First-principles data

formula & symmetry & system & measured & functional & remark & result \\
\hline
BMg$_{3}$N$_{3}$ & P4/mmm, tetragonal & - & BMg3N3 (P63/mmc): volume 12.46 Å³/atom (diffraction) & MS1 & - & volume 10.7 Å³/atom \\
intermetallic Ta$_{2}$WRu & Fm-3m, cubic & - & - & PBEsol & doubtful: the average over energy may be far from the value at the Fermi level itself, and can even change the other way & density of states within about 0.2 eV of the Fermi level 0.377 states/eV per atom \\
Cs$_{3}$Bi$_{2}$Br$_{9}$ (cesium bismuth bromide) & P-3m1, trigonal & under biaxial strain of +3% in the (0001) plane, other dimensions fixed & unstrained Cs3Bi2Br9 (layered vacancy-ordered triple perovskite, P-3m1): optical gap 2.58 eV (powder, 300 K, diffuse reflectance) & HSE06 & - & calculated smallest direct gap 3.380 eV; energy relative to the unstrained cell 4.137 meV/atom; mean in-plane stress, positive in tension 0.484 GPa \\
PbO (lead oxide) & P2$_{1}$3, cubic & same cell size and shape as SnO & - & r²SCAN & - & mean distance to the nearest neighbour 2.260 Å; mean distance from the Pb site to its 3 nearest neighbours 2.260 Å \\
TiMo3Se2Te6 & P3m1 & - & - & rVV10 & - & formation energy -0.36 eV/atom \\
Ca$_{4}$SSe$_{5}$Sn$_{2}$ & C2, monoclinic & - & - & r²SCAN & - & mean distance from S to its 6 nearest neighbours 2.927 Å; mean distance from Se to its 6 nearest neighbours 2.984 Å \\
Cd$_{4}$Zn$_{3}$Te$_{7}$ (cadmium zinc telluride) & R3m, rhombohedral & - & - & revPBE0+SOC & - & calculated band gap 2.06 eV \\
intermetallic RhAgCu$_{4}$ & F-43m, cubic & - & - & MS-B86bl & - & volume 12.8 Å³/atom \\
AlBGa$_{3}$P$_{5}$ & R3m, rhombohedral & -0.75% axial strain in the [11-20] direction & - & HSE06 & - & lattice constant a 3.739 Å; lattice constant c 46.31 Å; density 3.588 g/cm³; mean distance to the nearest neighbour 2.239 Å; shortest distance from Ga to its first shell of neighbours 2.316 Å; longest distance from Ga to its first shell of neighbours 2.359 Å \\
intermetallic Bi$_{8}$PdRh$_{3}$ & C2/m, monoclinic & - & - & r2SCAN+D3(BJ)-ATM & - & volume 24.3 Å³/atom \\
Ba$_{4}$H$_{4}$SSe & Cmmm, orthorhombic & - & - & HSE06 & - & highest zone-centre vibration of the computed cell 912.0 cm⁻¹; energy of mixing from Ba2SeH2 and Ba2SH2 in the I4/mmm structure 3.621 meV/atom \\
Lu2ZrN3 & P-3m1 & - & - & r2SCAN+SOC & - & density of states within about 0.4 eV of the Fermi level 0.172 states/eV per atom \\